pseudo-scheelite CsO4I / GGA-PBEsol / atomic volume 21 Å^3/atom [measured: volume 21.20 Å³/atom (diffraction)]
HgZn4STe4 [I-4] / GGA-PBEsol / atomic volume 27 Å^3/atom
Hf2MoPtSi2 [Pmc21] / r²SCAN+SOC / atomic volume 16 Å^3/atom
ThTlAuS3 [Cmcm] / GGA-PBEsol / atomic volume 25 Å^3/atom
TiV5Cr2 [I4/mmm] / r²SCAN / atomic volume 13 Å^3/atom
GaAl2P2Sb [I-4m2] / r²SCAN / atomic volume 23 Å^3/atom
HgSn3SbAs [P21/m] / MACE-MPA-0 (machine-learned potential) / atomic volume 28 Å^3/atom
InGaS3 [Cc] / TPSS / atomic volume 26 Å^3/atom
MgTl2SiSe4 [I-42m] / HSE / atomic volume 27 Å^3/atom
Nb3Te5Se [Cm] / r²SCAN+D3(BJ) / atomic volume 26 Å^3/atom
FeB-type HfSi / GGA-PBEsol / atomic volume 17 Å^3/atom [measured: volume 16.97 Å³/atom (diffraction)]
LaCeIr2Ga6 [Amm2] / r²SCAN / atomic volume 19 Å^3/atom